DFT results

crystal; space group; system; functional; remark; result; measured
ZrCuP2; P4/nmm; P = 6 GPa; DFT-r2SCAN; -; volume 14.5 Å³ per atom; -
CdRb2GeSe4; I-4; I-4 ordering, 100% unlike pairs; GW (G0W0@r²SCAN); -; calculated band gap 2.81 eV; -
HgZn3S3Se; Amm2; -; HSE12s; -; "calculated smallest direct gap 2.209 eV; hole mass (harmonic mean over directions) 0.370 m_e"; -
Mo3Co4Ni5; P4/mmm; -; MACE-MPA-0 (machine-learned potential); -; "elastic constant C44 110.5 GPa; Poisson's ratio (Hill average) 0.307; longitudinal speed of sound in a polycrystal 5.800 km/s; transverse speed of sound in a polycrystal 3.061 km/s; elastic Debye temperature 447.9 K"; -
Zn3InAlS6; R3; on the lattice of Zn3InAlSe6; DFT-PBEsol; -; mean electron mass 0.20 electron masses; -
C10H8BCl2N2; P-1; -; HSE06+D3; -; longest distance from N to its first shell of neighbours 1.517 Å; -
K2Li2SrP2; R-3m; -3% biaxial strain in the (0001) plane; PET-MAD-S 1.6 (machine-learned potential); -; volume 30.2 Å³ per atom; -
RhTiLiGe; F-43m; -; DFT-r2SCAN; -; volume 13.7 Å³ per atom; -
Ru3NbTa; Cmmm; -; PET-MAD-S 1.6 (machine-learned potential); -; energy of formation -0.30 eV per atom; -
Ni7Fe6V; P4/mmm; P = 1.5 GPa; DFT-PBEsol; -; "density of states within about 0.4 eV of the Fermi level 0.869 states/eV per atom; spin polarisation near the Fermi level -15.78 %; largest spin moment on one atom 2.478 μB"; -
C20H14N2O8; P-1; P = 8 GPa; rVV10; doubtful: the cell isn't fully relaxed; lowest optical phonon at the zone centre (negative if imaginary) 51.82 cm⁻¹; -
MnZrGe; I4/mmm; uniaxial [001] strain of +2.25%; PBEsol+SOC; -; net moment 0.61 μB per atom; -
lanthanum arsenate; I41/a; -; DFT-r2SCAN; doubtful; hole mass (harmonic mean over directions) 2.575 m_e; -
AlRu4Nb2Ti; R3m; R3m ordering, 50% unlike pairs; SG4; -; density of states within about 0.4 eV of the Fermi level 0.553 states/eV per atom; -
silver aluminum selenide; P-4m2; (001)-plane biaxial strain: -3%; HSEsol; -; "onset of strong absorption (10 per μm) 3.247 eV; reflectance at 589 nm 19.84 %; refractive index at 589 nm 2.601; extinction coefficient at 589 nm 0.111; refractive index at 193 nm 2.664; extinction coefficient at 193 nm 1.612"; unstrained AgAlSe2 (chalcopyrite, I-42d): refractive index 2.47
Pt2Co3; P-3m1; -; PET-OMat-S (machine-learned potential); -; volume 13.1 Å³ per atom; -
Rn; Fm-3m; -; r²SCAN+D3(BJ); doubtful: two programs disagree under rVV10; volume 66.2 Å³ per atom; -
PbCuSc; P63mc; -; DFT-PBEsol; -; "elastic constant C33 123.3 GPa; elastic constant C44 58.98 GPa; Poisson's ratio (Hill average) 0.251; longitudinal speed of sound in a polycrystal 4.147 km/s; transverse speed of sound in a polycrystal 2.391 km/s; elastic Debye temperature 293.7 K"; -
HfLiNO; Pmmn; -; DFT-HSE06; -; calculated band gap 3.16 eV; -
C6H10O3; P32; at 4 GPa; rVV10; without LO-TO splitting; top optical phonon 3256 cm⁻¹; -
SnMg2S2Te; P3m1; -; SevenNet-0 (machine-learned potential); -; volume 22.9 Å³ per atom; -
PdPt2Ta; Pmmn; -; DFT-r2SCAN; -; energy of formation -0.72 eV per atom; -
GaAlAg6Mg8; I4/mmm; -; DFT-PBEsol; -; calculated band gap 0.00 eV; -
TiIn2AlO6; R3; +1% biaxial strain in the (0001) plane; LAK; -; net moment 0.09 μB per atom; -
InAlSe2; R3m; -; PET-OMAD-S (machine-learned potential); -; volume 22.5 Å³ per atom; -
Pd18Ta2Cd3Mg; I4mm; -; PET-OMAD-S (machine-learned potential); -; energy of formation -0.44 eV per atom; -
WV2SiGe5; P1; uniaxial [010] strain of -1.2%; DFT-HSE06; -; "density of states within about 0.2 eV of the Fermi level 0.259 states/eV per atom; energy relative to the unstrained cell 2.073 meV/atom; uniaxial stress, positive in tension -3.811 GPa"; -
tantalum diselenide; P21/c; -; MS0; -; volume 23.0 Å³ per atom; TaSe2 (P63/mmc): volume 21.75 Å³/atom (diffraction)
InPd2Ti; P4/mmm; -; DFT-PBEsol; -; bulk modulus 147 GPa; -
MgIrF6; R-3; -; DFT (LDA); doubtful: the smearing may have much effect on the result; net moment 0.11 μB per atom; -
Ta2TiSiC4; P3m1; -2% biaxial strain in the (10-10) plane; DFT-HSE06; -; calculated band gap 0.00 eV; -
TiAlCu3; R3m; R3m order with 57% unlike pairs; DFT-r2SCAN; -; "lattice constant a 4.211 Å; lattice constant c 12.86 Å; density 6.699 g/cm³; mean distance to the nearest neighbour 2.488 Å"; -